Simulation summary

protactinium(IV) chloride (PaCl4) (I41/amd), (001)-oriented surface, film 7.5 angstroms in thickness; DFT-HSE06; E_vac − E_CBM 4.1 eV
Na6CoSe4 (P63mc); r2SCAN+rVV10; calculated maximum bandgap in the neighbourhood of the Fermi energy 1.548 eV; calculated HOMO-LUMO energy gap ΔEHL 1.548 eV
NbMo3Se4Te4 (P3m1); rev-vdW-DF2; electronic density of states near the Fermi level (within about 0.4 eV) 0.358 states/eV per atom
MgHg2Zn2Te5 (11-20) (R3m), film 6.7 angstroms in thickness; DFT-r2SCAN; surface energy per unit area 0.3 J m⁻²
Au3In5Sn (100) (Imm2), film 9.2 angstroms in thickness; DFT-r2SCAN (remark: doubtful); electronic density of states near the Fermi level (within about 0.2 eV) 0.393 states/eV per atom
Y3Tl (R-3m), Hg atom occupying a Tl lattice site (Hg_Tl), +0.75% (111) epitaxial strain, dopant fraction 1/9; DFT-HSE06; electronic density of states near the Fermi level (within about 0.4 eV) 1.157 states/eV per atom
Ca3BPO3 (P63/mmc), Al substituting for B, 1 in 6; DSH; calculated maximum bandgap in the neighbourhood of the Fermi energy 3.478 eV; calculated HOMO-LUMO energy gap ΔEHL 3.478 eV
VInGa3 (R-3m); DFT-r2SCAN; mean atomic volume 21 Å^3/atom
CoCuCrS4 (P222); optPBE-vdW; calculated E_gap 0.0 eV
CdAlSbS (11-20) (R3m), film 6.4 angstroms in thickness; DFT-HSE06; calculated minimum direct energy gap 1.769 eV
BaPbSr2Hf2S8 (Amm2); DFT-r2SCAN (remark: doubtful); conduction-band effective mass 0.27 mₑ
Sc2AgGa (Fm-3m); DFT-r2SCAN; a 6.771 Å
LaHfSbO6 (11-20) (P312), film 10.8 angstroms in thickness; DFT-HSE06; surface energy per unit area 1.3 J m⁻²
YGaN2 (P3121); DFT-PBEsol; formation energy per atom -1.1 eV atom⁻¹
PtCu2 (11-20) (P-3m1), film 8.0 angstroms in thickness; r2SCAN+SOC; electron work function 4.7 eV
cadmium(II) telluride (CdTe) (P42/mnm); DFT-PBEsol; mean atomic volume 36 Å^3/atom; vs lab value: CdTe (F-43m): volume 34.01 Å³/atom (diffraction)
CrMnAl2 (110) (P4mm), film 4.1 angstroms in thickness; DFT-PBEsol (remark: doubtful); electron work function 4.6 eV
AuSb2F12 (P-1), neutral F-site vacancy (V_F) (site 3 of 6), periodic cell with 30 atoms; DFT (LDA) (remark: doubtful: a missing or small moment may come from starting with too little spin, or none); electronic density of states near the Fermi level (within about 0.4 eV) 0.211 states/eV per atom
Ag2Cr2SiS6 (C2/m); HSE12 (remark: not the ground state); calculated E_gap 2.2 eV
MoVSe4 (Pm), sheet, 1 layer; r2SCAN+D3(BJ); electronic density of states near the Fermi level (within about 0.2 eV) 0.591 states/eV per atom
In4GaP3Sb2 (F222), Sn atom occupying a Sb lattice site (Sn_Sb), on 1 of 6 sublattice sites; mBEEF (remark: doubtful: it includes the strain energy of another functional's geometry); substitutional energy 0.8 eV
TmFe4Cu3O12 (Im-3), neutral Fe-site vacancy (V_Fe), periodic cell with 40 atoms; DFT-r2SCAN; electronic density of states near the Fermi level (within about 0.4 eV) 0.400 states/eV per atom; spin polarization near the Fermi level -47.59 %; total spin magnetic moment of the cell 23.38 μ_B; maximum spin magnetic moment on a single atom 3.216 μ_B
scandium monotelluride (ScTe) (P4/nmm), (110)-oriented surface, film 8.4 angstroms in thickness; DFT-r2SCAN; surface energy per unit area 0.4 J m⁻²
BiAlO3 (P4mm), Ge atom occupying a Bi lattice site (Ge_Bi), on 1 of 8 sublattice sites; DFT (LDA) (remark: doubtful: it includes the strain energy of another functional's geometry); substitutional energy 1.6 eV